CaMgF2I2 in R-3m (on the lattice of CaCdF2I2) was studied in HSE06@PBE, where its calculated E_g (direct) equals 4.565 eV.

cubic sodium tetraselenoantimonate (+2.4% biaxial strain in the (001) plane) was studied in HSE06, where its calculated E_g (direct) equals 1.903 eV.

Within r2SCAN+D3(BJ), Lu₄AlNbO₁₀ in Cc, No. 9 is found to have a calculated E_g (direct) of 3.947 eV.

α-Si3N4 in P31c was studied in PBE, where its calculated E_g (direct) equals 4.742 eV. When Si3N4 (P31c) is measured, the optical gap is 5.6 eV (powder, diffuse reflectance edge).